How well do first-principles methods describe spinel Mn2TiO4 (Fd-3m)?

### Density
| source | value | notes |
|---|---|---|
| r2SCAN+U | 4.53 g/cm³ | calculated |
| expt. | 4.49 g/cm³ | β, cubic spinel, X-ray density |
| expt. | 4.482 g/cm³ | β, cubic spinel, quenched to room temperature, pycnometry |

### Volume
| source | value | notes |
|---|---|---|
| r2SCAN+U | 11.6 Å³/atom | calculated |
| expt. | 11.67 Å³/atom | diffraction |

### Net moment
| source | value | notes |
|---|---|---|
| r2SCAN+U | 0 μB/atom | calculated |
| expt. | 0.0643 μB | saturation moment per atom, spinel |
| expt. | 0.071 μB | saturation moment per atom, spinel, 4.2 K, saturation |